Within RS-DDH, gamma-GaSe (R3m) is found to have a calculated widest gap near the Fermi level of 1.803 eV and a calculated gap between filled and empty levels of 1.803 eV. Experiment gives it a band gap of 2.01 eV (295 K, photoluminescence peak).

Within LDA, Zn-site In in zinc molybdate (P2/c, #13) (1 in 4) is found to have a calculated widest gap near the Fermi level of 2.183 eV and a calculated gap between filled and empty levels of 0.000 eV. As measured, undoped ZnMoO4 (wolframite, P2/c) has a band gap of 3.22 eV.